Ca2O6TaTi in No. 146
functional: DFT (PBEsol)
mean density of states in a window of roughly ±0.2 eV centred on EF: 0.253 states/eV per atom

Ca4HgSTe4 in No. 71
functional: DFT (PBEsol)
atomic volume: 29.1 Å³/atom

α-tetrathiafulvalene (C6H4S4)
functional: r2SCAN+D3(BJ)
atomic volume: 13.5 Å³/atom
measured: volume 13.85 Å³/atom (98 K, diffraction)

ordered Ge0.5Sn0.5Ta2C2 in No. 82
functional: DFT (PBEsol)
ΔEf: 0.44 eV per atom